Ge2SbGaTe5 in P3m1, -4.5% biaxial strain in the (0001) plane by DFT (PBE) (remark: doubtful) -> density of states within about 0.2 eV of the Fermi energy 0.384 states/eV per atom
NiAs-type titanium(II) telluride by DFT (r2SCAN) (remark: doubtful: it includes the strain energy of another functional's geometry) -> enthalpy of formation -0.68 eV atom⁻¹
GaInPAs in R3m, +0.5% biaxial strain in the (0001) plane by DFT (PBEsol) -> out-of-plane strain ε⊥ for the (0001) orientation -0.267 %
BiAuO2 in P4mm by DFT (PBEsol) -> volume 15.2 A^3/atom
Ni4As3Bi in Pmm2, -1% uniaxial strain along [100] by MACE-MPA-0 (machine-learned potential) -> elastic strain energy 0.603 meV/atom, uniaxial stress (+ tensile, − compressive) -1.212 GPa
PdPtSe2S2 in P21/c, +1.6% biaxial strain in the (001) plane by DFT-LDA (remark: doubtful: the k-points may have missed a band edge, or a crossing of bands) -> effective mass of electrons 0.76 m0
Si7C in P-43m by TPSS -> density of states within about 0.2 eV of the Fermi energy 0.038 states/eV per atom
Ni6Pd2Ge7Si in Pm, -1% biaxial strain in the (001) plane by rSCAN -> density of states within about 0.4 eV of the Fermi energy 0.301 states/eV per atom
ZnCdS2 in P3m1 by DFT (PBEsol) (remark: without LO-TO splitting) -> highest Γ-point phonon frequency 325 cm^-1
A15 Nb3Ga in Pm-3n by PET-OMAD-S (machine-learned potential) -> volume 16.8 A^3/atom [experiment: volume 17.21 Å³/atom (diffraction)]
β-tantalum metal in P42/mnm, -1% uniaxial strain along [001] by SevenNet-l3i5 (machine-learned potential) -> volume 18.7 A^3/atom [experiment: unstrained Ta (P-421m): volume 18.44 Å³/atom (295 K, diffraction)]
PF4I in P4/nmm by PBE+D3(BJ) (remark: doubtful) -> hole conductivity effective mass (directional harmonic mean) 2.123 m0
Cr2Hg4As3I3 in Pm by PET-OMat-S (machine-learned potential) (remark: without LO-TO splitting) -> highest Γ-point phonon frequency 241 cm^-1
ideal β-cristobalite germanium oxide by DFT (r2SCAN) -> effective mass of electrons 0.34 m0
NbTaLi2O6 in P4/m by MACE-MPA-0 (machine-learned potential) -> C44 65.66 GPa, Poisson's ratio (Voigt–Reuss–Hill average) 0.229, longitudinal wave velocity of the polycrystalline aggregate 6.970 km/s, aggregate shear-wave velocity VS 4.130 km/s, Debye temperature from elastic wave velocities 599.5 K
Ti3SrBa2O9 in Cmmm, +1.2% uniaxial strain along [100] by DFT (PBEsol) -> elastic strain energy 1.468 meV/atom, uniaxial stress (+ tensile, − compressive) 3.408 GPa
Zr2Hf3C2N3 in Cm, -3% biaxial strain in the (100) plane by PET-OMAD-S (machine-learned potential) -> elastic strain energy 33.63 meV/atom, mean in-plane stress σ∥ (positive = tensile) -15.69 GPa
Pb2AsTaO6 in Amm2, +2% uniaxial strain along [001] by revPBE -> computed band gap 1.10 eV
Mo3WNbTa3 in Cmm2, +0.5% biaxial strain in the (001) plane by DFT (PBE) -> density of states within about 0.2 eV of the Fermi energy 0.711 states/eV per atom, elastic strain energy 0.641 meV/atom, mean in-plane stress σ∥ (positive = tensile) 1.602 GPa
OsMoSe2Te2 in P2/m by MACE-MPA-0 (machine-learned potential) -> enthalpy of formation -0.09 eV atom⁻¹
AgAsS2 in R-3m by HSE06@PBE -> computed band gap 0.93 eV [experiment: AgAsS2 (phase not stated): band gap 2.11 eV (295 K, indirect, polarization parallel to crystal axis, indirect absorption edge)]
Hf2PtGa in Pmmm by DFT-LDA -> computed band gap 0.00 eV
SnHfS4 in P3m1 by MACE-MPA-0+D3(BJ) (machine-learned potential) -> enthalpy of formation -1.13 eV atom⁻¹
RbAlO2 in Fd-3m, +1.6% biaxial strain in the (001) plane by HSE06@PBE -> computed Eg^dir 5.015 eV